Within DFT (LDA), Ga-III is found to have a volume of 17.1 Å³ per atom. In the lab, Ga (Cmcm) shows a volume of 18.68 Å³/atom (257 K, diffraction). Within Stillinger-Weber (force field), Cd3SSe2 (space group Cc) is found to have a volume of 26.7 Å³ per atom. Within PET-OMat-S (machine-learned potential), NiPdSn8 (space group C222) is found to have a volume of 24.2 Å³ per atom. Fe2Co2Al7 (space group C2/m) was studied in DFT-r2SCAN, where its volume equals 13.2 Å³ per atom. K2B4BiPO12 (space group P-1) was studied in DFT-HSE06, where its volume equals 12.0 Å³ per atom. Within DFT-PBEsol, La3Pt2Ge4 (space group C2/m) is found to have a volume of 22.5 Å³ per atom. Pt2Si (space group I4/mmm) was studied in HSEsol, where its volume equals 15.0 Å³ per atom. When it is measured, the volume is 15.49 Å³/atom (diffraction). In3Al2P5 (space group C2/m) was studied in DFT-r2SCAN, where its volume equals 18.9 Å³ per atom. Within vdW-DF-cx, Lu2SeS (space group P4/mmm) is found to have a volume of 20.5 Å³ per atom. Ca6Sb5P (space group P31m) was studied in DFT (LDA), where its volume equals 28.9 Å³ per atom. Within DFT-r2SCAN, Pd8NiPt3 (space group P1) (remark: doubtful) is found to have a volume of 14.9 Å³ per atom. FeCoNi3 (space group Cm) was studied in r²SCAN+rVV10, where its volume equals 10.7 Å³ per atom. Within SG4, HfTi3Ta4Si4 (space group Amm2) is found to have a volume of 16.6 Å³ per atom. Rb3LaCl6 (space group C2/m) was studied in DFT-HSE06, where its volume equals 38.2 Å³ per atom. In6N3PAs2 (space group P31m) was studied in DFT-r2SCAN, where its volume equals 21.1 Å³ per atom. Zr3Pt2AuAl3 (space group P-62m) was studied in r²SCAN+SOC, where its volume equals 18.0 Å³ per atom. RbNbCl6 (space group R-3) was studied in PET-OMAD-S (machine-learned potential), where its volume equals 27.7 Å³ per atom. Within DFT-r2SCAN, Y2NBi (space group P4/nmm) is found to have a volume of 23.4 Å³ per atom. Within DFT-r2SCAN, Ag4Cu (space group P4/nmm) is found to have a volume of 16.2 Å³ per atom. VAu3 (space group Pm-3m) was studied in DFT-PBEsol, where its volume equals 16.6 Å³ per atom. Within PET-OMat-S (machine-learned potential), MgNi5 (space group Cmmm) is found to have a volume of 11.6 Å³ per atom. Ga6PAs5 (space group C2) was studied in DFT-PBEsol, where its volume equals 22.2 Å³ per atom. Pd8SbSe2 (space group C2/m) was studied in PET-MAD-S 1.6 (machine-learned potential), where its volume equals 16.5 Å³ per atom. Sn2SiGeN4 (space group Cm) was studied in DFT-PBEsol, where its volume equals 13.1 Å³ per atom. UB12 (space group Fm-3m) was studied in r²SCAN+rVV10, where its volume equals 7.9 Å³ per atom. Measurements on it find a volume of 8.01 Å³/atom (diffraction). Within rVV10, monoclinic VTe2 is found to have a volume of 25.7 Å³ per atom. Within PET-OMAD-S (machine-learned potential), HfZrTi2As2 (space group I4mm) is found to have a volume of 17.0 Å³ per atom. RbK2Ag3C6 (space group C2/m) was studied in DFT-r2SCAN, where its volume equals 24.9 Å³ per atom. Within SCAN, B2 PtAl (space group Pm-3m) is found to have a volume of 13.9 Å³ per atom. Zn3Cd5Hg2Se2Te8 (space group Pm) was studied in PET-OMat-S (machine-learned potential), where its volume equals 33.1 Å³ per atom. RhAl3S6 (space group R-3) was studied in DFT-r2SCAN, where its volume equals 17.5 Å³ per atom. Within DFT-HSE06, SrMgBi2 (space group I4/mmm) is found to have a volume of 32.0 Å³ per atom.